Calculated properties

[revPBE] WP (space group P-6m2), (11-20) surface, 6.4 Å film: WF = 4.4 eV
[PBEsol] fcc Al (311), 8.5-Å-thick slab: WF = 4.2 eV; vs expt.: Al (Fm-3m): work function 4.25 eV (clean surface in vacuum)
[HSE06] Sc2Ge2S5, N substituting for S (next to 6 Ge) in a sheet, 20% N (remark: doubtful): WF = 6.6 eV
[PBEsol] 1H-AlCaSi (11-20), 8.4-Å-thick slab: WF = 4.2 eV
[r²SCAN] B20 CoSi (001) (space group P2₁3), 4.4-Å-thick slab: WF = 4.7 eV; vs expt.: CoSi (P213): work function 4.87 eV (polycrystal)
[PBEsol] HfSeTe (space group P3m1), sheet, 3 layers (remark: doubtful): WF = 4.9 eV
[r²SCAN] InAg (100) (space group C2/m), 12.2-Å-thick slab: WF = 4.2 eV
[PBEsol] rhombohedral Sb (space group R-3m), (0001) surface, 11.1 Å film (remark: doubtful): WF = 4.4 eV; vs expt.: Sb (R-3m): work function 4.56 eV (mean of literature values, surface cleanliness less certain)
[PBEsol] AlCuAg₂ (100) (space group I-4m2), 5.7-Å-thick slab: WF = 4.4 eV
[LDA] NbTiO₄ (100) (space group Cmmm), 13.2-Å-thick slab: WF = 5.2 eV
[LDA] NiSi2 (space group Fm-3m), (111) surface, 18.9 Å film: WF = 4.7 eV; vs expt.: NiSi2 (Fm-3m): work function 5.03 eV
[PBE] Ti₂Ni, (111) slab, t ≈ 10 Å, outermost Ti atoms replaced with W: WF = 4.7 eV
[PBEsol] CoPdO₂ delafossite (11-20), 7.0-Å-thick slab: WF = 4.7 eV; vs expt.: CoPdO2 (R-3m): work function 7.8 eV (single crystal, (0001) face, scanning tunnelling microscopy)
[WC] Sn₂Zn₂Ba, (100) slab, t ≈ 7 Å, outermost Ba atoms replaced with Rb: WF = 3.6 eV
[PBE] WNbO₄, (010) slab, t_film ≈ 11 Å, surface ∥ parent {110}_tet, Se replacing the outermost O: WF = 4.5 eV
[LDA] PdSe₂ (110) (space group Pa-3), 8.8-Å-thick slab: WF = 5.2 eV; vs expt.: PdSe2 (puckered pentagonal layered, Pbca): work function 4.88 eV (film, 20 layers, Kelvin probe force microscopy)